Calculations on cubic CNb with WC yield a volume of 11 Å³/atom. In the lab, it shows a volume of 11.16 Å³/atom (diffraction).

Calculations on AlAsGaSb (No. 160) with GW (G₀W₀@PBE) yield a computed band gap of 0.9 eV.

With PBE+D2, we obtain for Fe2OSe (No. 123) (remark: not the ground state) a computed band gap of 0.0 eV.

With DFT-PBE, we obtain for CaSrSn2O6 (P4/mmm) a computed direct gap Eg,dir of 2.085 eV.

Calculations on the Fe-Cu-Zn-Al compound FeCuZnAl (No. 99) (at 8 GPa) with DFT-PBE yield a total magnetic moment per atom of 0.5 μ_B/atom.

Calculations on the zirconium cobalt germanide ZrCo6Ge6 (No. 191) (ε_biax = -1.6% in the (11-20) plane) with DFT-r2SCAN yield a DOS within ~0.4 eV of EF of 0.540 states/eV per atom.

Calculations on vacancy-ordered double perovskite Cs2SnBr6 (Fm-3m) with DFT-HSE06 yield a computed band gap of 2.4 eV.

With PBE+D3(BJ), we obtain for β-N4Si3 (ε_biax = +0.75% in the (11-20) plane) a CBM effective mass of 0.50 m_0. In the lab, N4Si3 (amorphous) shows an electron mass of 0.5 m_e (film, approximate value).